First-principles data

delta′-NbN (space group P63/mmc) by DFT (LDA) (remark: doubtful) → Fermi-surface average of v_F 4.121 10⁵ m/s
PtAg (space group Pm-3m) by DFT-PBEsol → Fermi-surface average of v_F 3.610 10⁵ m/s, relative energy E_rel (reference: P63/mmc structure) 227.2 meV per atom
manganese monotelluride (MnTe) (space group P63/mmc), at 6 GPa by DFT-PBE → Fermi-surface average of v_F 2.590 10⁵ m/s, largest single-site spin moment (m_max) 3.120 Bohr magnetons [observed: MnTe (NiAs type, P63/mmc) at ambient pressure: ordered moment = 5 μB (for Mn)]
AuGa2 (space group P-3m1) by DFT-PBE (remark: doubtful) → Fermi-surface average of v_F 10.77 10⁵ m/s
NiCoO2 (space group R-3m) by DFT-PBE → Fermi-surface average of v_F 2.257 10⁵ m/s
CoAgZn2 (space group P4/mmm), +1% biaxial strain parallel to (001), zero out-of-plane strain by DFT-PBE → Fermi-surface average of v_F 4.809 10⁵ m/s
WC-type zirconium monotelluride, +1.5% biaxial strain parallel to (0001), zero out-of-plane strain by revPBE → Fermi-surface average of v_F 2.868 10⁵ m/s
SbO2Br (space group P4/mmm) by DFT-PBEsol → Fermi-surface average of v_F 2.384 10⁵ m/s
TiCo2Hg (space group Fm-3m), in the TiCo2Sn lattice by DFT-PBEsol → Fermi-surface average of v_F 2.703 10⁵ m/s, largest single-site spin moment (m_max) 0.000 Bohr magnetons
TaNbP2 (space group R-3m) by DFT-PBEsol (remark: doubtful) → Fermi-surface average of v_F 5.967 10⁵ m/s
niobium monophosphide (NbP) (space group P-6m2) by DFT-PBE → Fermi-surface average of v_F 3.202 10⁵ m/s
CaGeP2 (space group P3m1) by DFT-PBEsol → Fermi-surface average of v_F 1.953 10⁵ m/s
tantalum(III) nitride (TaN) (space group P63mc) by DFT-PBEsol (remark: doubtful) → Fermi-surface average of v_F 2.963 10⁵ m/s
AuSbS2 (space group C2/m), at 4 GPa by SCAN (remark: doubtful) → Fermi-surface average of v_F 8.926 10⁵ m/s
elemental antimony (Sb) (space group P63/mmc) by DFT-r2SCAN → Fermi-surface average of v_F 10.89 10⁵ m/s
L12 MnNi3 (space group Pm-3m) by DFT-PBEsol (remark: doubtful) → Fermi-surface average of v_F 2.225 10⁵ m/s
hcp Ni (space group P63/mmc) by DFT-PBEsol (remark: doubtful) → Fermi-surface average of v_F 2.210 10⁵ m/s
Ge2Si (space group I4/mmm) by DFT-PBE → Fermi-surface average of v_F 11.19 10⁵ m/s, relative energy E_rel (reference: P3m1 structure) 388.8 meV per atom
L12 FeNi3 (space group Pm-3m) by SCAN (remark: doubtful) → Fermi-surface average of v_F 3.905 10⁵ m/s
InBC (space group P-6m2) by rev-vdW-DF2 → Fermi-surface average of v_F 7.518 10⁵ m/s
Ca3Pb (space group Pm-3m), +0.8% [001] uniaxial strain by DFT-PBE → Fermi-surface average of v_F 2.405 10⁵ m/s, E(ε) − E(0) 0.285 meV per atom, uniaxial stress σ (positive in tension) 0.334 GPa
Mn2SSe (space group P3m1) by DFT-PBEsol (remark: not the ground state) → Fermi-surface average of v_F 1.725 10⁵ m/s, largest single-site spin moment (m_max) 4.318 Bohr magnetons
Heusler Co2FeSi by DFT-r2SCAN → Fermi-surface average of v_F 8.949 10⁵ m/s, largest single-site spin moment (m_max) 3.102 Bohr magnetons [observed: ordered moment = 2.6 μB (L2_1 full Heusler, for Fe, 300 K, XMCD at L2)]
4H-Au (space group P63/mmc) by LDA (VWN) (remark: doubtful) → Fermi-surface average of v_F 12.91 10⁵ m/s
Au3La (space group Fm-3m) by PBEsol+SOC → Fermi-surface average of v_F 6.879 10⁵ m/s
cadmium(II) telluride (CdTe) (space group I-4m2), in the HgTe lattice by DFT-PBEsol → Fermi-surface average of v_F 11.72 10⁵ m/s
HfSiGe2 (space group R3m) by DFT-PBEsol → Fermi-surface average of v_F 2.160 10⁵ m/s
SrAl2Ag (space group P4/mmm) by DFT-PBEsol (remark: doubtful) → Fermi-surface average of v_F 7.449 10⁵ m/s
Heusler TiCo2Sn (space group Fm-3m) by DFT-PBE → Fermi-surface average of v_F 3.309 10⁵ m/s, largest single-site spin moment (m_max) 1.042 Bohr magnetons [observed: ordered moment = 1.03 μB (for Co, Moment per Co)]
hexagonal close-packed rhenium by DFT-PBEsol (remark: doubtful) → Fermi-surface average of v_F 5.167 10⁵ m/s
zirconium(III) nitride (ZrN) (space group P63/mmc), -0.75% [11-20] uniaxial strain by AM05 (remark: doubtful) → Fermi-surface average of v_F 4.835 10⁵ m/s
FeCoPdNi (space group Pmmm), -1.5% (100) biaxial strain by DFT-PBE (remark: doubtful) → Fermi-surface average of v_F 3.598 10⁵ m/s